How well do first-principles methods describe Ba2Cu2ZnO2Se2 (I4/mmm)?

Lattice constant c
- calculated, DFT (r2SCAN): 19.32 Å
- measured: 19.034 Å (295 K, powder X-ray diffraction)

Band gap
- calculated, hybrid DFT (HSE06): 1.47 eV
- calculated, DFT-PBEsol: 0.33 eV
- calculated, DFT (r2SCAN): 0.67 eV
- measured: 2.22 eV (powder, diffuse reflectance)

Lattice constant a
- calculated, DFT (r2SCAN): 4.147 Å
- measured: 4.209 Å (295 K, powder X-ray diffraction)